{"compound": "B8P6SbAs", "space_group": "#38", "method": "DFT-PBEsol", "atomic volume [Å³/atom]": 12}
{"compound": "KNp2S6", "space_group": "Immm", "method": "DFT-r2SCAN", "atomic volume [Å³/atom]": 25}
{"compound": "kawazulite (Bi2Te2Se)", "method": "DFT (LDA)", "atomic volume [Å³/atom]": 31}
{"compound": "Ag4Zn2TiGeS8", "space_group": "#5", "method": "DFT-r2SCAN", "atomic volume [Å³/atom]": 22}
{"compound": "Zr5Ru4In", "space_group": "#123", "system": "-1.2% uniaxial strain along [100]", "method": "DFT-r2SCAN", "atomic volume [Å³/atom]": 18}
{"compound": "Ba2CuO3", "space_group": "#71", "system": "-2.4% uniaxial strain along [010]", "method": "DFT-r2SCAN", "atomic volume [Å³/atom]": 17}
{"compound": "TeSe2", "space_group": "#205", "method": "rev-vdW-DF2", "atomic volume [Å³/atom]": 27}
{"compound": "PoSe2", "space_group": "#166", "system": "+1% uniaxial strain along [1-100]", "method": "DFT (LDA)", "atomic volume [Å³/atom]": 27}
{"compound": "VNb2Mn3", "space_group": "I4/mmm", "method": "DFT-r2SCAN", "atomic volume [Å³/atom]": 13}
{"compound": "epsilon-molybdic oxide", "system": "+1.5% uniaxial strain along [100]", "experimental value": "unstrained MoO3 (Pnma): volume = 12.69 Å³/atom (diffraction)", "method": "rev-vdW-DF2", "atomic volume [Å³/atom]": 13}
{"compound": "W3VN4", "space_group": "#42", "method": "DFT-PBEsol", "atomic volume [Å³/atom]": 10}
{"compound": "LaBr3 (lanthanum(III) bromide)", "space_group": "#63", "experimental value": "LaBr3 (P63/m): volume = 30.98 Å³/atom (diffraction)", "method": "r2SCAN+D3(BJ)", "atomic volume [Å³/atom]": 31}
{"compound": "RhCo4Ni", "space_group": "#156", "method": "DFT-PBEsol", "atomic volume [Å³/atom]": 11}
{"compound": "C6FI2N3O6", "space_group": "#5", "system": "at 2 GPa", "method": "rVV10", "atomic volume [Å³/atom]": 14}
{"compound": "KInS2", "space_group": "#33", "experimental value": "KInS2 (C2/c): volume = 27.91 Å³/atom (diffraction)", "method": "DFT-r2SCAN", "atomic volume [Å³/atom]": 29}
{"compound": "MoRuGe", "space_group": "#187", "method": "DFT-r2SCAN", "atomic volume [Å³/atom]": 15}
{"compound": "HfTa3O6", "space_group": "#148", "method": "PET-OMat-S (machine-learned potential)", "atomic volume [Å³/atom]": 14}
{"compound": "InYSe2", "space_group": "#15", "method": "DFT-r2SCAN", "atomic volume [Å³/atom]": 26}
{"compound": "Rb2CuTlF6", "space_group": "#225", "method": "DFT-r2SCAN", "atomic volume [Å³/atom]": 16}
{"compound": "Mn2CoAl3", "space_group": "#123", "system": "-1.5% biaxial strain in the (001) plane", "method": "PET-OMat-S (machine-learned potential)", "atomic volume [Å³/atom]": 13}
{"compound": "CoPtNi5", "space_group": "#160", "method": "DFT-PBEsol", "atomic volume [Å³/atom]": 11}
{"compound": "NiAgCuAl", "space_group": "Pmmm", "system": "+1% biaxial strain in the (001) plane", "method": "mBEEF", "atomic volume [Å³/atom]": 13}
{"compound": "Ca3Cu2O5", "space_group": "#71", "system": "+1% biaxial strain in the (010) plane", "method": "DFT-r2SCAN", "atomic volume [Å³/atom]": 12}
{"compound": "C6H10O3", "space_group": "#145", "system": "at 4 GPa", "experimental value": "C6H10O3 (P32) at ambient pressure: volume = 8.81 Å³/atom (180 K, diffraction)", "method": "r2SCAN+D3(BJ)", "atomic volume [Å³/atom]": 7}
{"compound": "LaIrSbO6", "space_group": "#149", "system": "-1.5% biaxial strain in the (0001) plane", "method": "DFT-PBEsol", "atomic volume [Å³/atom]": 14}
{"compound": "Ba2Ag2Bi2Se3S3", "space_group": "#6", "method": "DFT-PBEsol", "atomic volume [Å³/atom]": 27}
{"compound": "CsKLaBiTe4", "space_group": "#10", "method": "DFT-HSE06", "atomic volume [Å³/atom]": 41}
{"compound": "wurtzite-stannite Cu2CdSiS4", "experimental value": "volume = 19.24 Å³/atom (diffraction)", "method": "DFT-HSE06", "atomic volume [Å³/atom]": 19}
{"compound": "Ga2Al5P4As3", "space_group": "#160", "system": "+1.5% biaxial strain in the (10-10) plane", "method": "DFT-PBEsol", "atomic volume [Å³/atom]": 22}
{"compound": "Co4VGe", "space_group": "#26", "method": "PET-OMat-S (machine-learned potential)", "remark": "doubtful: the cells may differ in a second way, such as a distortion that only some of them made, so their differences needn't come from the stated change", "atomic volume [Å³/atom]": 11}
{"compound": "TaAs2 (tantalum diarsenide)", "space_group": "#12", "system": "+3% uniaxial strain along [010]", "method": "PET-OMAD-S (machine-learned potential)", "atomic volume [Å³/atom]": 18}
{"compound": "Sr3Rh7Cu2", "space_group": "#166", "method": "DFT-PBEsol", "atomic volume [Å³/atom]": 17}